molybdenum (Mo) (space group Im-3m) by r2SCANh => elastic constant C33 520 GPa, elastic constant C44 117 GPa, elastic constant C66 117 GPa [expt.: C44 110 GPa (bcc, single crystal, 298 K)]
cesium tetrachlorocuprate (Cs2CuCl4) (space group Pnma) by B3LYP => calculated electronic band gap 2.76 eV
alpha-chromia by HSE => clamped-ion dielectric permittivity ε(∞) 5.25 [expt.: electronic permittivity 6.5 (from n squared)]
chalcopyrite copper gallium sulfide (space group I-42d) by GGA-PBEsol (remark: without LO-TO splitting) => highest optical phonon frequency at Γ 356 cm^-1 [expt.: highest zone-centre phonon 372 cm⁻¹ (chalcopyrite, Raman spectroscopy)]
AgCs2F4 (space group Cmce) by GGA-PBEsol => cell volume per atom 20.7 Å³/atom [expt.: AgCs2F4 (I4/mmm): volume 21.27 Å³/atom (diffraction)]
hcp scandium (space group P6_3/mmc) by GGA-PBE => elastic constant C33 102 GPa, elastic constant C44 29.8 GPa, elastic constant C66 31.5 GPa [expt.: C33 106.9 GPa (hcp, single crystal, 298 K), C44 27.7 GPa (hcp, single crystal, 298 K), C66 26.8 GPa (hcp, single crystal, 298 K)]
gurimite (barium orthovanadate) by RPBE => unit cell dimension a 5.960 angstrom, lattice constant c 21.672 angstrom [expt.: a = 5.762, c = 21.287 Å (diffraction)]
Rb2CO3 (space group P21/c) by optB88-vdW => cell volume per atom 17.6 Å³/atom [expt.: volume 17.97 Å³/atom (diffraction)]
CdO (space group Fm-3m) by HSE => TO phonon frequency at Γ 249 cm^-1 [expt.: zone-centre TO phonon 32.5 meV]
L12 CrPt3 (space group Pm-3m) by revTPSS => unit cell dimension a 3.865 angstrom [expt.: a = 3.873 Å (diffraction)]
CsLu7S11 (space group Cmce), on the r2SCAN+rVV10 structure by r2SCANh => calculated electronic band gap 2.80 eV
D023 zirconium trialuminide (space group I4/mmm) by revTPSS => unit cell dimension a 3.992 angstrom, lattice constant c 17.191 angstrom [expt.: a = 4.014, c = 17.315 Å (powder X-ray diffraction)]